Calculations on a (110)-oriented surface of AuO [I4_1/a] (7.2 Å thick film) with MS0 (remark: doubtful: it includes the strain energy of another functional's geometry) yield a surface energy per unit area of 0.75 J/m2. Calculations on a neutral O interstitial defect (O_i) in HfNiZn11 [P-1] (26 atoms per supercell) with r2SCAN+rVV10 yield an average DOS within approximately ±0.4 eV of the Fermi level of 0.279 states/eV per atom. With optB86b-vdW, we obtain for In2Pd3Sb [Cmcm] (remark: doubtful: it includes the strain energy of another functional's geometry) a formation enthalpy of -0.44 eV/atom. With BEEF-vdW, we obtain for a (11-20)-oriented surface of Ca2Ga2Mg2Sr [R-3m] (12.1 Å thick film) (remark: doubtful: it includes the strain energy of another functional's geometry) a surface energy per unit area of 0.74 J/m2. With r2SCAN+SOC, we obtain for HfRuSb [F-43m] a formation enthalpy of -0.60 eV/atom. Calculations on a (100)-oriented surface of Fe2SnU2 [P4/mbm] (3.6 Å thick film) with SOGGA (remark: doubtful: it includes the strain energy of another functional's geometry) yield a surface energy per unit area of 2.11 J/m2. Calculations on a (010)-oriented surface of Cd3SeTe4Zn2 [Imm2] (4.4 Å thick film) with HISS yield a calculated Eg^dir of 2.706 eV. Calculations on Zr3PdHg4 [I4/mmm] with MACE-MPA-0 (machine-learned potential) yield a formation enthalpy of -0.14 eV/atom. Calculations on CMg2Rh6 [Fm-3m] with HLE17 yield a calculated energy gap of 0.00 eV. Calculations on AgIn2Ni [Imm2] with r2SCAN+rVV10 yield an average DOS within approximately ±0.2 eV of the Fermi level of 0.413 states/eV per atom and a mean magnitude of the group velocity on the Fermi surface of 7.700 10⁵ m/s. With SOGGA, we obtain for a (11-20)-oriented surface of Cd3HgS5Zn [R3m] (8.1 Å thick film) (remark: doubtful: it includes the strain energy of another functional's geometry) a surface energy per unit area of 0.35 J/m2. With revTPSS, we obtain for AlFe3 [Fm-3m] an average DOS within approximately ±0.4 eV of the Fermi level of 0.930 states/eV per atom, a spin polarisation near the Fermi level of -37.10 % and a largest local magnetic moment (spin contribution) of 2.340 Bohr magnetons. Experiment gives it an ordered moment of 2.18 μB (DO3, for Fe, 300 K, Fe_II site, spin moment, corrected to perfect atomic order). Calculations on a slab cut parallel to the (100) plane of Al2NbTa2 (~14 Å thick, indexed on the ordered crystal's axes) with HSE yield an average DOS within approximately ±0.2 eV of the Fermi level of 0.448 states/eV per atom. With HSE, we obtain for a neutral vacant Br site (Va_Br) (site 1 of 2) in Br6K2SnSr [R3] (supercell size: 30 atoms, reference: pure elements) a formation enthalpy of 3.27 eV. Calculations on a Pd-on-Sn substitution (Pd_Sn) in Cu3Sn [P6_3/mmc] (substituted fraction x = 1/6) with r2SCAN+SOC yield an average DOS within approximately ±0.4 eV of the Fermi level of 0.285 states/eV per atom. With AM05, we obtain for AsCaFRu [P4/nmm] (remark: doubtful: it includes the strain energy of another functional's geometry) a formation enthalpy of -1.87 eV/atom. With WC, we obtain for Li2TlMnBr6 [P-1] a largest local magnetic moment (spin contribution) of 3.765 Bohr magnetons. Calculations on a neutral vacant N site (Va_N) in NTi6 [P-31m] (28 atoms per supercell) with SG4 yield an average DOS within approximately ±0.4 eV of the Fermi level of 1.038 states/eV per atom. Calculations on an In-on-Ga substitution (In_Ga) in CoGaPdTi [F-43m] (substituted fraction x = 1/8) with GGA-PBEsol (remark: doubtful) yield a substitution energy of 0.60 eV. Calculations on In5AlAs4Sb2 [Pm] with r²SCAN yield a density of 5.327 g cm⁻³, an average nearest-neighbor distance of 2.619 Å, a lattice parameter a of 7.594 Å, a b lattice parameter of 4.382 Å, a length of lattice vector c of 10.72 Å and an interaxial angle β in the conventional cell of 90.01 deg. With optB86b-vdW, we obtain for Sn substituting for Al in YPt2Al3 [P-3m1] (1 in 27) (remark: doubtful: it includes the strain energy of another functional's geometry) a substitution energy of 1.00 eV. Calculations on an isolated sheet of BrO2U with optB86b-vdW+U+SOC yield a conduction band minimum below the vacuum level of 5.56 eV. Calculations on Zr2Sn3S7Se3 [Cm] with HISS yield a calculated Eg^dir of 2.089 eV. Calculations on a Sb-on-Se substitution (Sb_Se) in CuKNa4O2Se [P4/mmm] (substituted fraction x = 1/4) with HSE yield a calculated largest Eg near the Fermi energy of 1.430 eV, a calculated HOMO-LUMO energy gap ΔEHL of 0.000 eV, a cell spin magnetic moment of 1 Bohr magnetons and a largest local magnetic moment (spin contribution) of 0.493 Bohr magnetons. Calculations on an isolated sheet of Mo2SSe2Te [Cm] (thickness of 3 layers) with HISS (remark: doubtful) yield a valence band maximum below the vacuum level of 4.86 eV. With PET-OMat-S+D3(BJ) (machine-learned potential), we obtain for a neutral vacant As site (Va_As) (site 1 of 4) in AlAs4Ga7P4 [R3m] (supercell size: 48 atoms, reference: pure elements) a formation enthalpy of 2.80 eV. With r²SCAN, we obtain for a Si-on-Ga substitution (Si_Ga) (4-fold site) in Au2Ga2Y [Cmme] (substituted fraction x = 1/12) a substitution energy of 0.43 eV. Calculations on a neutral vacant Cu site (Va_Cu) (site 3 of 3) in Al6Cu3Ni [P3m1] (supercell size: 30 atoms, reference: pure elements) with r²SCAN yield a formation enthalpy of 0.86 eV. Calculations on LiNbO2 [R3m] with MACE-MPA-0 (machine-learned potential) yield a V/N of 10.2 Å^3/atom. Experimentally, LiNbO2 (P63/mmc) has a volume of 9.66 Å³/atom (diffraction). With sX-LDA, we obtain for an In-on-Al substitution (In_Al) in Al2Mg2Se5 [P-3m1] (substituted fraction x = 1/8) a calculated largest Eg near the Fermi energy of 1.615 eV and a calculated HOMO-LUMO energy gap ΔEHL of 1.615 eV. Calculations on a (010)-oriented surface of orthorhombic IrSi (8.1 Å thick film) with SevenNet-l3i5 (machine-learned potential) yield a surface energy per unit area of 1.48 J/m2. Calculations on a (110)-oriented surface of La4Pd2Sn5 [C2/m] (12.9 Å thick film) with r²SCAN yield an electron work function of 3.88 eV.